Calculated properties

r2SCAN predicts that ScV2MoC3H [R3m] has a volume of 9.7 Å^3/atom.
r2SCAN predicts that RbB2PO6 [I4_1/acd] has a volume of 11.7 Å^3/atom.
r2SCAN+rVV10 predicts that OsSn3KF3 [Pm-3m] has a volume of 17.8 Å^3/atom.
HSE06 gives LuGdO3 [R-3] a volume of 14.5 Å^3/atom.
r2SCAN predicts that ReBa3N4H [I4/mcm] has a volume of 18.3 Å^3/atom.
In experiments on Cu2CaSi2 (I4/mmm), the volume is 16.32 Å³/atom (diffraction). r2SCAN+rVV10 predicts that Cu2CaSi2 [I4/mmm] has a volume of 15.9 Å^3/atom.
r2SCAN gives Ti7AlLa4Ba4O21N3 [P1] a volume of 12.4 Å^3/atom.
Experimentally, BeSiN2 (Pna21) has a volume of 8.36 Å³/atom (diffraction). HSE06 gives BeSiN2 [P4_12_12] a volume of 8.6 Å^3/atom.
r2SCAN+U gives V6Mg5O10F2 [P4/mmm] a volume of 10.1 Å^3/atom.
r2SCAN predicts that RhCoMnSi [F-43m] has a volume of 12.2 Å^3/atom.
r2SCANh gives MoAlInO6 [Pbcn] a volume of 10.6 Å^3/atom.
r2SCAN predicts that RhMgGe [P4/nmm] has a volume of 16.9 Å^3/atom.
HSE06 gives SnCaBa [Pnma] a volume of 38.3 Å^3/atom.
r2SCAN gives Rh2Li3Ge [P-3m1] a volume of 13.2 Å^3/atom.
r2SCAN+U gives Pd2MnF6 [C2/m] a volume of 13.8 Å^3/atom.
r2SCAN+rVV10 gives In4Pt4VTi3Li3 [R3m] a volume of 16.4 Å^3/atom.
HSE06 predicts that Sm3LiSiSe4S3 [P6_3] has a volume of 22.5 Å^3/atom.
r2SCAN predicts that TaScO4 [P-42_1m] has a volume of 11.8 Å^3/atom.
Measurements on K2Cd2S3O12 (P212121) find a volume of 14.04 Å³/atom (diffraction). HSE06 predicts that cubic langbeinite-type K2Cd2S3O12 has a volume of 14.8 Å^3/atom.
r2SCAN gives Re4Hf2Si5 [Ibam] a volume of 14.5 Å^3/atom.
r2SCAN+U predicts that RhCo3Cu4O8 [R-3m] has a volume of 10.3 Å^3/atom.
r2SCAN+U gives Na3MgFe2P3O12 [C2/c] a volume of 11.2 Å^3/atom.
r2SCAN+rVV10 gives RhCoSe3 [R-3] a volume of 17.6 Å^3/atom.
r2SCAN predicts that BeNi2Si3 [P-4m2] has a volume of 12.3 Å^3/atom.